DFT results

At the a learned potential, on a structure that the potential relaxed and DFT didn't level, rhombohedral LaBi$_{8}$Fe$_{7}$B$_{16}$O$_{48}$ (R-3) shows a volume by a learned potential, on a structure that it relaxed and DFT didn't of 10.93 Å³ per atom, a formation energy by a learned potential, on a structure that it relaxed and DFT didn't of -2.162 eV per atom and an energy above rivals by a learned potential, on a structure that it relaxed and DFT didn't of 40 meV per atom.

According to a learned potential, on a structure that the potential relaxed and DFT didn't, orthorhombic Ni$_{3}$Ir$_{2}$Be$_{4}$Si$_{2}$ (Immm) has a volume by a learned potential, on a structure that it relaxed and DFT didn't of 10.69 Å³ per atom, a formation energy by a learned potential, on a structure that it relaxed and DFT didn't of -0.490 eV per atom and an energy above rivals by a learned potential, on a structure that it relaxed and DFT didn't of 84 meV per atom.

Experimentally, PbAl2O4 (P1) has a volume of 14.14 Å³/atom (diffraction). At the a learned potential, on a structure that the potential relaxed and DFT didn't level, PbAl2O4 (P1) shows a volume by a learned potential, on a structure that it relaxed and DFT didn't of 14.72 Å³ per atom, a formation energy by a learned potential, on a structure that it relaxed and DFT didn't of -2.734 eV per atom and an energy above rivals by a learned potential, on a structure that it relaxed and DFT didn't of 85 meV per atom.

According to a learned potential, on a structure that the potential relaxed and DFT didn't, TiMo2Pt4N2 (R-3m) has a volume by a learned potential, on a structure that it relaxed and DFT didn't of 12.71 Å³ per atom, a formation energy by a learned potential, on a structure that it relaxed and DFT didn't of -0.526 eV per atom and an energy above rivals by a learned potential, on a structure that it relaxed and DFT didn't of 143 meV per atom.

According to a learned potential, on a structure that the potential relaxed and DFT didn't, tetragonal KCu$_{2}$VO$_{5}$ (P4mm) has a volume by a learned potential, on a structure that it relaxed and DFT didn't of 13.87 Å³ per atom, a formation energy by a learned potential, on a structure that it relaxed and DFT didn't of -1.557 eV per atom and an energy above rivals by a learned potential, on a structure that it relaxed and DFT didn't of 141 meV per atom.

According to a learned potential, on a structure that the potential relaxed and DFT didn't, orthorhombic Sc$_{3}$Zr$_{6}$Ga$_{2}$Ge$_{6}$Te (Pmmn) has a volume by a learned potential, on a structure that it relaxed and DFT didn't of 19.31 Å³ per atom, a formation energy by a learned potential, on a structure that it relaxed and DFT didn't of -0.885 eV per atom and an energy above rivals by a learned potential, on a structure that it relaxed and DFT didn't of 28 meV per atom.

According to a learned potential, on a structure that the potential relaxed and DFT didn't, cubic Ta$_{15}$C$_{16}$ (Im-3m) has a volume by a learned potential, on a structure that it relaxed and DFT didn't of 11.25 Å³ per atom, a formation energy by a learned potential, on a structure that it relaxed and DFT didn't of -0.616 eV per atom and an energy above rivals by a learned potential, on a structure that it relaxed and DFT didn't of 97 meV per atom.

At the a learned potential, on a structure that the potential relaxed and DFT didn't level, YGe (Cmcm) shows a volume by a learned potential, on a structure that it relaxed and DFT didn't of 22.38 Å³ per atom, a formation energy by a learned potential, on a structure that it relaxed and DFT didn't of -0.940 eV per atom and an energy above rivals by a learned potential, on a structure that it relaxed and DFT didn't of 26 meV per atom.

At the a learned potential, on a structure that the potential relaxed and DFT didn't level, Ca2Zr5N8 (C2/m) shows a volume by a learned potential, on a structure that it relaxed and DFT didn't of 13.59 Å³ per atom, a formation energy by a learned potential, on a structure that it relaxed and DFT didn't of -1.636 eV per atom and an energy above rivals by a learned potential, on a structure that it relaxed and DFT didn't of 46 meV per atom.

At the a learned potential, on a structure that the potential relaxed and DFT didn't level, orthorhombic Hf$_{2}$B$_{3}$Bi (Cmcm) shows a volume by a learned potential, on a structure that it relaxed and DFT didn't of 14.29 Å³ per atom, a formation energy by a learned potential, on a structure that it relaxed and DFT didn't of -0.778 eV per atom and an energy above rivals by a learned potential, on a structure that it relaxed and DFT didn't of 88 meV per atom.

At the a learned potential, on a structure that the potential relaxed and DFT didn't level, trigonal Na$_{6}$Ba$_{3}$Zr$_{26}$N$_{39}$ (P3) shows a volume by a learned potential, on a structure that it relaxed and DFT didn't of 14.33 Å³ per atom, a formation energy by a learned potential, on a structure that it relaxed and DFT didn't of -1.507 eV per atom and an energy above rivals by a learned potential, on a structure that it relaxed and DFT didn't of 44 meV per atom.

At the a learned potential, on a structure that the potential relaxed and DFT didn't level, monoclinic CaLaMgAlO$_{5}$ (C2) shows a volume by a learned potential, on a structure that it relaxed and DFT didn't of 12.61 Å³ per atom, a formation energy by a learned potential, on a structure that it relaxed and DFT didn't of -3.396 eV per atom and an energy above rivals by a learned potential, on a structure that it relaxed and DFT didn't of 120 meV per atom.

At the a learned potential, on a structure that the potential relaxed and DFT didn't level, Co2ZnSi (P4/mmm) shows a volume by a learned potential, on a structure that it relaxed and DFT didn't of 11.02 Å³ per atom, a formation energy by a learned potential, on a structure that it relaxed and DFT didn't of -0.350 eV per atom and an energy above rivals by a learned potential, on a structure that it relaxed and DFT didn't of -12 meV per atom.

At the a learned potential, on a structure that the potential relaxed and DFT didn't level, monoclinic Mg$_{3}$Ga$_{2}$Ti$_{2}$O$_{10}$ (C2/c) shows a volume by a learned potential, on a structure that it relaxed and DFT didn't of 10.68 Å³ per atom, a formation energy by a learned potential, on a structure that it relaxed and DFT didn't of -2.905 eV per atom and an energy above rivals by a learned potential, on a structure that it relaxed and DFT didn't of 69 meV per atom.

At the a learned potential, on a structure that the potential relaxed and DFT didn't level, triclinic Zr$_{3}$Nb$_{4}$C$_{5}$ (P-1) shows a volume by a learned potential, on a structure that it relaxed and DFT didn't of 13.62 Å³ per atom, a formation energy by a learned potential, on a structure that it relaxed and DFT didn't of -0.781 eV per atom and an energy above rivals by a learned potential, on a structure that it relaxed and DFT didn't of 43 meV per atom.

According to a learned potential, on a structure that the potential relaxed and DFT didn't, hexagonal Mg$_{4}$Zr$_{5}$ (P6$_{3}$/mmc) has a volume by a learned potential, on a structure that it relaxed and DFT didn't of 22.36 Å³ per atom, a formation energy by a learned potential, on a structure that it relaxed and DFT didn't of 0.051 eV per atom and an energy above rivals by a learned potential, on a structure that it relaxed and DFT didn't of 57 meV per atom.

At the a learned potential, on a structure that the potential relaxed and DFT didn't level, hexagonal Ge$_{2}$Nb$_{3}$V$_{6}$S$_{6}$ (P-62m) shows a volume by a learned potential, on a structure that it relaxed and DFT didn't of 16.12 Å³ per atom, a formation energy by a learned potential, on a structure that it relaxed and DFT didn't of -0.843 eV per atom and an energy above rivals by a learned potential, on a structure that it relaxed and DFT didn't of 106 meV per atom.

According to a learned potential, on a structure that the potential relaxed and DFT didn't, LiReN2 (P63/mmc) has a volume by a learned potential, on a structure that it relaxed and DFT didn't of 9.09 Å³ per atom, a formation energy by a learned potential, on a structure that it relaxed and DFT didn't of -0.483 eV per atom and an energy above rivals by a learned potential, on a structure that it relaxed and DFT didn't of -137 meV per atom.

At the a learned potential, on a structure that the potential relaxed and DFT didn't level, hexagonal Mg$_{3}$Pt$_{5}$B (P-62m) shows a volume by a learned potential, on a structure that it relaxed and DFT didn't of 14.29 Å³ per atom, a formation energy by a learned potential, on a structure that it relaxed and DFT didn't of -0.630 eV per atom and an energy above rivals by a learned potential, on a structure that it relaxed and DFT didn't of 51 meV per atom.

According to a learned potential, on a structure that the potential relaxed and DFT didn't, monoclinic Sr$_{3}$Y$_{8}$BeF$_{32}$ (Pm) has a volume by a learned potential, on a structure that it relaxed and DFT didn't of 13.28 Å³ per atom, a formation energy by a learned potential, on a structure that it relaxed and DFT didn't of -4.332 eV per atom and an energy above rivals by a learned potential, on a structure that it relaxed and DFT didn't of 64 meV per atom.

According to a learned potential, on a structure that the potential relaxed and DFT didn't, La16ScRh15In7C (Cm) has a volume by a learned potential, on a structure that it relaxed and DFT didn't of 23.13 Å³ per atom, a formation energy by a learned potential, on a structure that it relaxed and DFT didn't of -0.664 eV per atom and an energy above rivals by a learned potential, on a structure that it relaxed and DFT didn't of 74 meV per atom.

At the a learned potential, on a structure that the potential relaxed and DFT didn't level, rhombohedral Rb$_{2}$Y$_{2}$S$_{3}$ (R-3m) shows a volume by a learned potential, on a structure that it relaxed and DFT didn't of 29.52 Å³ per atom, a formation energy by a learned potential, on a structure that it relaxed and DFT didn't of -1.837 eV per atom and an energy above rivals by a learned potential, on a structure that it relaxed and DFT didn't of 66 meV per atom.

At the a learned potential, on a structure that the potential relaxed and DFT didn't level, monoclinic Ni$_{12}$Ge$_{8}$BAs$_{3}$ (Pm) shows a volume by a learned potential, on a structure that it relaxed and DFT didn't of 12.96 Å³ per atom, a formation energy by a learned potential, on a structure that it relaxed and DFT didn't of -0.263 eV per atom and an energy above rivals by a learned potential, on a structure that it relaxed and DFT didn't of 70 meV per atom.

At the a learned potential, on a structure that the potential relaxed and DFT didn't level, triclinic Na$_{5}$B$_{6}$C$_{2}$N$_{4}$ (P1) shows a volume by a learned potential, on a structure that it relaxed and DFT didn't of 15.69 Å³ per atom, a formation energy by a learned potential, on a structure that it relaxed and DFT didn't of -0.654 eV per atom and an energy above rivals by a learned potential, on a structure that it relaxed and DFT didn't of 46 meV per atom.

At the a learned potential, on a structure that the potential relaxed and DFT didn't level, tetragonal CaLa$_{4}$Al$_{2}$N$_{5}$ (I4/mmm) shows a volume by a learned potential, on a structure that it relaxed and DFT didn't of 17.84 Å³ per atom, a formation energy by a learned potential, on a structure that it relaxed and DFT didn't of -1.201 eV per atom and an energy above rivals by a learned potential, on a structure that it relaxed and DFT didn't of 94 meV per atom.

According to a learned potential, on a structure that the potential relaxed and DFT didn't, tetragonal TlCu$_{2}$AsSe$_{4}$ (I-42m) has a volume by a learned potential, on a structure that it relaxed and DFT didn't of 23.43 Å³ per atom, a formation energy by a learned potential, on a structure that it relaxed and DFT didn't of -0.164 eV per atom and an energy above rivals by a learned potential, on a structure that it relaxed and DFT didn't of 78 meV per atom.

At the a learned potential, on a structure that the potential relaxed and DFT didn't level, rhombohedral Pt$_{5}$Ag$_{10}$Sn (R-3m) shows a volume by a learned potential, on a structure that it relaxed and DFT didn't of 16.14 Å³ per atom, a formation energy by a learned potential, on a structure that it relaxed and DFT didn't of -0.057 eV per atom and an energy above rivals by a learned potential, on a structure that it relaxed and DFT didn't of 58 meV per atom.

At the a learned potential, on a structure that the potential relaxed and DFT didn't level, Yb5Hg4Sb2 (P-3m1) shows a volume by a learned potential, on a structure that it relaxed and DFT didn't of 28.13 Å³ per atom, a formation energy by a learned potential, on a structure that it relaxed and DFT didn't of -0.740 eV per atom and an energy above rivals by a learned potential, on a structure that it relaxed and DFT didn't of 82 meV per atom.

According to a learned potential, on a structure that the potential relaxed and DFT didn't, K2Na4Sr6O9 (P-3m1) has a volume by a learned potential, on a structure that it relaxed and DFT didn't of 16.69 Å³ per atom, a formation energy by a learned potential, on a structure that it relaxed and DFT didn't of -2.294 eV per atom and an energy above rivals by a learned potential, on a structure that it relaxed and DFT didn't of 43 meV per atom.

According to a learned potential, on a structure that the potential relaxed and DFT didn't, tetragonal Hf$_{16}$Ni$_{31}$InAl$_{16}$ (P-4m2) has a volume by a learned potential, on a structure that it relaxed and DFT didn't of 14.05 Å³ per atom, a formation energy by a learned potential, on a structure that it relaxed and DFT didn't of -0.605 eV per atom and an energy above rivals by a learned potential, on a structure that it relaxed and DFT didn't of 39 meV per atom.

According to a learned potential, on a structure that the potential relaxed and DFT didn't, monoclinic La$_{4}$Hf$_{3}$N$_{8}$ (C2/m) has a volume by a learned potential, on a structure that it relaxed and DFT didn't of 15.92 Å³ per atom, a formation energy by a learned potential, on a structure that it relaxed and DFT didn't of -1.439 eV per atom and an energy above rivals by a learned potential, on a structure that it relaxed and DFT didn't of 229 meV per atom.

At the a learned potential, on a structure that the potential relaxed and DFT didn't level, trigonal Ti$_{2}$BC (P-3m1) shows a volume by a learned potential, on a structure that it relaxed and DFT didn't of 10.59 Å³ per atom, a formation energy by a learned potential, on a structure that it relaxed and DFT didn't of -0.862 eV per atom and an energy above rivals by a learned potential, on a structure that it relaxed and DFT didn't of 46 meV per atom.